Computed values

* SSeSn4Te2 (space group Pm), -0.8% equibiaxial strain in (001): HSE06 calculated band gap 1.06 eV
* cubic perovskite BaO3Zr, -1.6% equibiaxial strain in (110): SCAN calculated band gap 3.61 eV; vs experiment: unstrained BaO3Zr (cubic perovskite, Pm-3m): band gap 4.8 eV (powder, UV-visible spectroscopy)
* Sb2SnTe4, freestanding sheet, isotropic in-plane strain of +3%: HSE06@PBE calculated band gap 0.71 eV
* Bi4GeTe7 (space group P-3m1), uniaxial strain ∥ [0001]: -0.5%: LDA calculated band gap 0.40 eV; vs experiment: unstrained Bi4GeTe7 (P-3m1): band gap 0.22 eV (0 K)
* NiPd2PtSi4 (space group Pm), +2% equibiaxial strain in (001): LDA calculated band gap 0.00 eV
* AlO3Y (space group R-3), +1.5% biaxial (0001) strain at constant perpendicular cell length: PBEsol calculated band gap 4.60 eV
* GeSn (space group P3m1), -1.2% equibiaxial strain in (0001): AM05 calculated band gap 0.00 eV
* AgCo (space group P-6m2), uniaxial strain ∥ [1-100]: -1.2%: PBEsol calculated band gap 0.00 eV
* CdO2Zn (space group R3m): PBE+D3(BJ) calculated band gap 0.00 eV
* wurtzite ZnTe (space group P63mc), +2.4% biaxial strain in the (0001) plane, other dimensions held: HSE06 calculated band gap 1.57 eV; vs experiment: ZnTe (P63mc): band gap 2.3 eV (nanostructure, micro-photoluminescence of single nanowires at room temperature)
* AlCa2O6Ta (space group P4/mmm): HSE06@PBE calculated band gap 3.60 eV
* FeO3Sb (space group R3c): HSE06 calculated band gap 3.07 eV